Computed values

Crystal & Space group & Theory & Bulk modulus [GPa] & experimental value \\
\hline
Ti3InGa2 & Pmma & r2SCAN & 114 & - \\
TiV2ZnC2 & R-3m & r2SCAN & 181 & - \\
Sr3BiO & Pm-3m & r2SCAN+rVV10 & 44 & - \\
ZrAl2Sn & I4/mmm & r2SCAN & 103 & - \\
TiFeCo2Sb2 & P-4m2 & r2SCAN & 140 & - \\
Ta4BC3 & Pm-3m & r2SCAN & 321 & - \\
Ta2Nb3C4 & C2/m & r2SCAN & 262 & - \\
Ni4Ta7VO24 & P1 & r2SCAN+U & 188 & - \\
CsRuIrSi2 & I-4m2 & r2SCAN & 48 & - \\
HgSn4Se4 & C2/m & r2SCAN+rVV10 & 23 & - \\
V5S8 (pentavanadium octasulfide) & C2/m & r2SCAN & 53 & - \\
La2ThTe3 & Immm & r2SCAN & 66 & - \\
SbSeBr & R3m & r2SCAN+rVV10 & 25 & - \\
SrIr8O20 & P-421m & r2SCAN & 142 & - \\
GeO2 (germanium(IV) oxide) & Pbca & r2SCAN+rVV10 & 235 & GeO2 (P42/mnm): bulk modulus 259 GPa (single crystal, ultrasonics) \\
Cd2ZnBeS4 & I-4 & r2SCAN+rVV10 & 75 & - \\
PbZn(BO3)2 & R-3 & r2SCAN+rVV10 & 157 & - \\
Ti7Al3B20 & P6/mmm & r2SCAN & 237 & - \\
MgNiW4N8 & P2/m & r2SCAN & 204 & - \\
Sc2TiFe5Co & P-3m1 & r2SCAN & 130 & - \\
Ni5Cr2O8 & P-3 & r2SCAN & 210 & - \\
LiSn4Se8 & R-3m & r2SCAN & 34 & - \\
TiO2 (titanium(IV) oxide) & Pm-3m & r2SCAN & 147 & TiO2 (tetragonal): bulk modulus 215 GPa (single crystal, adiabatic, ultrasonic) \\
CsSc3In2Se6 & P-1 & r2SCAN & 22 & - \\
Ca2BeWO6 & Fm-3m & r2SCAN & 173 & - \\
Li2Zr3N4 & R3m & r2SCAN & 141 & - \\
Co12Ir23Zn13 & P3m1 & r2SCAN & 250 & - \\
CdSnP2 & R3m & r2SCAN+rVV10 & 63 & - \\
cubic perovskite RbPaO3 & - & r2SCAN & 143 & - \\
KLaTiOF6 & P21 & r2SCAN & 59 & - \\
LiMgAlP2 & P21/c & r2SCAN & 45 & - \\
MoF3 (molybdenum(III) fluoride) & Pm-3m & r2SCAN+U+rVV10 & 104 & - \\